HSE06 hybrid DFT gives the (001) surface of SiO2 in P21/c (12.3 Å film) a computed lowest direct band-gap energy E_dir of 7.630 eV. In experiments on bulk SiO2 (P42/mnm), the optical gap is 8.75 eV (single crystal, 290 K, optical absorption threshold).
r2SCAN meta-GGA gives the (11-20) facet of hexagonal NaSe (sodium diselenide) in P63/mmc (4.7 Å film) a computed lowest direct band-gap energy E_dir of 1.520 eV.
HISS predicts that a 2D form of monoclinic TiSnS3Se in Cm (2 layers) has a computed lowest direct band-gap energy E_dir of 1.617 eV.
HSE06 hybrid DFT predicts that the (100) facet of orthorhombic Si2CGe in Fmm2 (5.2 Å film) has a computed lowest direct band-gap energy E_dir of 0.890 eV.